{"compound": "TaSe2", "system": "2D form", "method": "GGA-PBE", "work function φ [eV]": 5.41}
{"compound": "AlScYN3", "space_group": "Imm2", "system": "+1.2% (001) biaxial strain", "method": "mBJ", "remark": "doubtful", "average electron effective mass [m₀]": 0.41}
{"compound": "ZnMnTe2", "space_group": "P-3m1", "method": "optB88-vdW", "remark": "not the ground state", "density of states within about 0.2 eV of the Fermi energy [states/eV per atom]": 0.365, "average v_F [10⁵ m/s]": 3.681, "spin polarisation in the vicinity of the Fermi level [%]": 9.79, "largest local spin magnetic moment μ_spin [μB]": 4.417}
{"compound": "Cd2GeSiO6", "space_group": "R3", "system": "+0.8% uniaxial deformation along [0001]", "method": "r²SCAN", "strain energy [meV/atom]": 0.475, "σ_uniaxial (tensile > 0) [GPa]": 1.756}
{"compound": "MnDy6Si2S14", "space_group": "P3", "method": "GGA-PBE", "lattice parameter a [angstrom]": 9.861, "unit-cell parameter c [angstrom]": 5.676}
{"compound": "BiKTe2", "space_group": "R-3m", "system": "+0.8% (0001) biaxial strain", "method": "r²SCAN", "volume [Å^3/atom]": 37.6}
{"compound": "MgTe", "space_group": "Fm-3m", "method": "GGA-PBEsol", "modulus of rigidity (Hill average) [GPa]": 33.34, "polycrystalline Young's modulus (Hill) [GPa]": 81.96, "elastic tensor component C11 [GPa]": 101.1, "elastic tensor component C12 [GPa]": 25.14, "elastic tensor component C44 [GPa]": 30.56}
{"compound": "SnGeS3Se", "space_group": "P1", "method": "rSCAN", "volume [Å^3/atom]": 27.5}
{"compound": "1T-HfS2", "system": "-1% uniaxial deformation along [11-20]", "method": "PBE+D3(BJ)", "strain energy [meV/atom]": 1.015, "σ_uniaxial (tensile > 0) [GPa]": -1.437}
{"compound": "Nb2SnPb3O9", "space_group": "P4/mmm", "method": "MACE-MPA-0 (machine-learned potential)", "volume [Å^3/atom]": 14.0}
{"compound": "In4C2Sn", "space_group": "R3m", "system": "+3% biaxial strain in the (0001) plane", "method": "vdW-DF-C09", "density of states within about 0.2 eV of the Fermi energy [states/eV per atom]": 0.333}
{"compound": "2H delafossite AlCuO2", "method": "GGA-PBEsol", "wavenumber of the lowest-lying optical phonon at the Brillouin zone centre (negative if imaginary) [cm-1]": 72.19, "relative permittivity ε_r (electronic contribution, averaged over directions)": 5.652, "experimental value": "AlCuO2 (R-3m): electronic permittivity = 5.1 (single crystal, in the basal plane, fit to refractive-index dispersion from interference fringes)"}